How well do first-principles methods describe Wadsley–Roth Nb9O21(PO4) (I-4)?

Volume. Calculations give 13.41 Å³/atom with r2SCAN. Experiment gives 13.31 Å³/atom (diffraction).